With evGW0@r2SCAN, we obtain for orthorhombic ordered Ge0.125Si0.875 in No. 25 a calculated Eg of 1.14 eV.
Calculations on Rh3PtAl4 in Pmmm with r2SCAN yield a formation enthalpy of -1.12 eV per atom.
Calculations on rhombohedral NaNCO in No. 160 (at 10 GPa) with PBEsol yield a volume of 11.2 A^3/atom. Experiment gives NaNCO (R3m) at ambient pressure a volume of 13.93 Å³/atom (diffraction).
Calculations on hexagonal Cu3Ti in No. 194 with MACE-MPA-0 (machine-learned potential) yield an elastic stiffness constant C44 of 43.33 GPa, a Voigt-Reuss-Hill Poisson ratio ν_VRH of 0.357, a speed of sound (longitudinal, polycrystalline) of 4.956 km/s, a polycrystalline transverse sound velocity of 2.334 km/s and an elastic-constant Debye temperature TD of 330.1 K.
Calculations on Al2B4N5Sb in R3 with LDA yield a volume of 9.5 A^3/atom.
Calculations on orthorhombic Sr2OI2 in No. 72 (+1% biaxial strain in the (100) plane) with r2SCAN (remark: without LO-TO splitting) yield a top zone-centre optical mode of 445 cm^-1.
Calculations on ilmenite-type zinc metagermanate (+3% biaxial strain in the (11-20) plane) with rigid-ion Morse (force field) yield a volume of 10.1 A^3/atom.
With r2SCAN+SOC, we obtain for trigonal W5Nb4 in No. 164 (remark: doubtful) an electronic density of states near the Fermi level (within about 0.2 eV) of 0.528 states/eV per atom.
Calculations on rhombohedral Al4PbSb4S in No. 160 with PET-OMat-S (machine-learned potential) yield an elastic stiffness constant C11 of 69.16 GPa, an elastic stiffness constant C12 of 35.99 GPa, an elastic stiffness constant C13 of 30.30 GPa, an elastic stiffness constant C33 of 77.08 GPa and an elastic stiffness constant C44 of -0.30 GPa.
Calculations on alpha-PbO2-type germanium oxide (+1.5% shear strain between [010] and [100]) with r2SCAN yield an E(ε) − E(0) of 1.141 meV/atom and a shear stress of 2.667 GPa.
With r2SCAN, we obtain for Be2CdZn2S5 in R3m (remark: without LO-TO splitting) a top zone-centre optical mode of 632 cm^-1.
With PBEsol, we obtain for orthorhombic ordered Cd0.25Hg0.5Zn0.25S0.25Te0.75 in No. 38 a VRH shear modulus G of 14.87 GPa, a Young's modulus (Voigt–Reuss–Hill average) of 40.18 GPa, a max. Γ phonon freq. (computed cell) of 222.9 cm^-1, a mixing energy relative to Cd3ZnSTe3 and Hg3ZnSTe3 in the Amm2 structure of 8.697 meV/atom, a Voigt-Reuss-Hill Poisson ratio ν_VRH of 0.351 and a speed of sound (longitudinal, polycrystalline) of 3.084 km/s.
Calculations on monoclinic GaCl2Br in No. 12 with HSE06+D3 yield a volume of 33.0 A^3/atom.
Calculations on monoclinic ordered AgGaSe0.5Te1.5 in No. 5 with HSEsol yield a compression modulus of 53 GPa.
With PBEsol, we obtain for orthorhombic Zn5Ag3 in No. 65 a volume of 14.9 A^3/atom.
Calculations on trigonal Ca3SSe2 in No. 164 (at 2 GPa) with PBEsol yield a volume of 23.5 A^3/atom.
With r2SCAN, we obtain for Mg6SSe2Te3 in Pm (+2.4% biaxial strain in the (100) plane, other dimensions held) a lowest ω_opt(Γ) (< 0 if imaginary) of 44.34 cm^-1, an average electronic part of the relative permittivity of 4.609 and a directionally averaged long-wavelength refractive index of 2.147.
With Stillinger-Weber (force field), we obtain for rhombohedral ordered Cd0.2Zn0.8S0.8Se0.2 in No. 160 (remark: without LO-TO splitting) a top zone-centre optical mode of 459 cm^-1.
Calculations on monoclinic NbBaP2O8 in No. 12 (+2.25% uniaxial strain along [100]) with HSE06 (remark: doubtful: a missing or small moment may come from starting with too little spin, or none) yield a calculated Eg of 0.00 eV.
Calculations on cubic ordered Hf0.5Zr0.5Mo2 in No. 216 with AM05 yield a calculated Eg of 0.00 eV.
With r2SCAN, we obtain for trigonal Li6NI3 in No. 164 a calculated Eg of 2.51 eV.
With LDA, we obtain for rhombohedral ordered In0.5Ga0.5P0.75Sb0.25 in No. 160 (remark: doubtful: it includes the strain energy of another functional's geometry) a formation enthalpy of -0.21 eV per atom.
With PBEsol, we obtain for wurtzite boron phosphide (-3% biaxial strain in the (0001) plane, other dimensions held) a calculated Eg of 0.35 eV. In the lab, unstrained BP (zincblende, F-43m) shows a band gap of 2.1 eV (300 K).
With rev-vdW-DF2, we obtain for SrSnN2 in I-42d a hole eff. mass (directional harmonic avg.) of 0.687 mₑ.
Calculations on triclinic YCdRbBrCl5 in No. 1 with HSE06 yield a formation enthalpy of -2.00 eV per atom.
With PBEsol, we obtain for triclinic TlHHfF6 in No. 1 (remark: doubtful) a volume of 18.2 A^3/atom.
Calculations on tetragonal BiCr2AgF8 in No. 97 with r2SCAN yield a lowest ω_opt(Γ) (< 0 if imaginary) of 62.84 cm^-1.
Calculations on cubic InB3N4 in No. 215 with PET-OMat-S (machine-learned potential) yield a speed of sound (longitudinal, polycrystalline) of 8.966 km/s, a polycrystalline transverse sound velocity of 4.833 km/s and an elastic-constant Debye temperature TD of 797.6 K.
Calculations on cubic indium(I) bromide in No. 225 with AFQMC yield an energy of cohesion of 2.748 eV per atom.
With SevenNet-0+D3(BJ) (machine-learned potential), we obtain for hexagonal CaRbCO3F in No. 187 a VRH shear modulus G of 23.95 GPa, a Young's modulus (Voigt–Reuss–Hill average) of 62.36 GPa, an elastic stiffness constant C11 of 88.24 GPa, an elastic stiffness constant C12 of 33.54 GPa, an elastic stiffness constant C13 of 32.64 GPa and an elastic stiffness constant C33 of 99.19 GPa.
Calculations on tetragonal Al2CuRh3 in No. 123 with HSE06 (remark: without LO-TO splitting) yield a top zone-centre optical mode of 384 cm^-1.
With WC, we obtain for trigonal Al2WHf3 in No. 164 an electronic density of states near the Fermi level (within about 0.2 eV) of 0.284 states/eV per atom.